1. AgCo2Sb4 (space group R-3m): HSE06 volume 19.9 Å³ per atom
2. ZnCuRuMg (space group Pmmm), (001)-plane biaxial strain: +1.2%: PBEsol density of states within about 0.2 eV of the Fermi level 0.453 states/eV per atom, mean Fermi velocity 4.145 10⁵ m/s, energy relative to the unstrained cell 2.758 meV/atom, mean in-plane stress, positive in tension 2.902 GPa
3. VZrSb (space group I4/mmm): PBEsol (remark: without LO-TO splitting) top optical phonon 292 cm⁻¹
4. GaSc3N4 (space group P-6m2): MACE-MPA-0 (machine-learned potential) lowest optical phonon at the zone centre (negative if imaginary) 142.2 cm⁻¹
5. ScY2AlGaN5 (space group Cm): HSE06 volume 13.9 Å³ per atom
6. Hg2MgS3 (space group Cc): PET-OMat-S (machine-learned potential) shear modulus (Hill average) 17.71 GPa, Young's modulus (Hill average) 47.62 GPa, highest zone-centre vibration of the computed cell 331.1 cm⁻¹, energy relative to the Imm2 order 0.072 meV/atom, Poisson's ratio (Hill average) 0.344, longitudinal speed of sound in a polycrystal 3.634 km/s
7. Cu4Hf2Te5S (space group Cm): SCAN+rVV10 hole mass (harmonic mean over directions) 0.259 m_e
8. Cu2RuO2F4 (space group C2/m), in the RuAg2O2F4 lattice: PBEsol mean distance to the nearest neighbour 1.860 Å, mean distance from the Cu site to its first shell of neighbours 1.785 Å
9. AgPt4La (space group F-43m): HSE06 calculated band gap 0.00 eV
10. PdSrBr6 (space group R-3): mTASK calculated smallest direct gap 1.557 eV
11. AlYBaO4 (space group I4mm): SCAN+rVV10 hole mass (harmonic mean over directions) 1.332 m_e
12. SrLa2Ag3Au3 (space group P-62m): WC density of states within about 0.2 eV of the Fermi level 0.678 states/eV per atom
13. NiHf3 (space group I4/mmm): LDA (remark: doubtful: it includes the strain energy of another functional's geometry) energy of formation 0.01 eV per atom
14. TiCaN2 (space group I-42d): PBEsol calculated band gap 2.62 eV
15. C7Cl9N (space group Fdd2): vdW-DF-cx (remark: doubtful) hole mass (harmonic mean over directions) 3.211 m_e
16. Sr4SeTe3 (space group Cmmm): PBEsol (remark: doubtful) mean electron mass 0.33 electron masses
17. Al2CdMn (space group I4/mmm): HSE06 (remark: not the ground state) net moment 0.98 μB per atom
18. Hf2TiO (space group Cc): r2SCAN bulk modulus 157 GPa
19. Ruddlesden–Popper Ru2Sr3O7 (space group I4/mmm): r2SCAN+D3(BJ) net moment 0.34 μB per atom
20. Cu3Ni2Co2 (space group Imm2), at a pressure of 8 GPa: vdW-DF2 net moment 0.54 μB per atom
21. Ni2TiW5 (space group P-4m2): PET-OMat-S (machine-learned potential) energy of formation 0.06 eV per atom
22. MnSc2TeO8 (space group Cmmm), spins antiparallel between neighbouring (110) planes: r2SCAN volume 11.3 Å³ per atom
23. Mo2TaSi3C6 (space group P3m1): MACE-MPA-0 (machine-learned potential) energy of formation 0.03 eV per atom
24. PtVSe2Te2, two-dimensional structure: optB86b-vdW (remark: doubtful) work function 4.50 eV
25. Sr2BiSbO2S3 (space group P1): LC-ωPBE calculated band gap 6.00 eV
26. YH3 (space group Pmmn): DD-r2SCANH calculated smallest direct gap 1.937 eV [observed: YH3 (hexagonal, P-3c1): optical gap 2.63 eV]
27. AuRbSe (space group Cmcm), (001)-plane biaxial strain: +1%: PBEsol lattice constant a 6.830 Å, lattice constant b 8.444 Å, lattice constant c 6.729 Å, density 6.185 g/cm³, mean distance to the nearest neighbour 2.771 Å, shortest distance from Rb to its first shell of neighbours 3.465 Å [observed: AuRbSe (Cmcm): a = 6.782, b = 8.332, c = 6.744 Å (diffraction, on the paper's own axes)]
28. Ru2Rh4CoCu (space group C222): HSE06 (remark: doubtful) energy of formation 0.05 eV per atom
29. RuBi4Br2 (space group I4/m), +2% biaxial strain in the (110) plane: r2SCAN+D3(BJ) lattice constant c 6.919 Å, mean distance to the nearest neighbour 2.872 Å, shortest distance from Ru to its first shell of neighbours 2.768 Å, longest distance from Ru to its first shell of neighbours 2.933 Å
30. VZr2Ge6 (space group C222): HSE06 volume 16.7 Å³ per atom
31. SnO (space group Pca21), under uniaxial strain of +3% in the [100] direction: HSE06 onset of strong absorption (10 per μm) 3.354 eV, reflectance at 589 nm 20.46 %, refractive index at 589 nm 2.652, extinction coefficient at 589 nm 0.000, refractive index at 193 nm 1.562, extinction coefficient at 193 nm 1.304 [observed: unstrained SnO (P4/nmm): refractive index 2.78 (at 589 nm)]
32. fcc Ar (space group Fm-3m): HSE06+D3 volume 43.6 Å³ per atom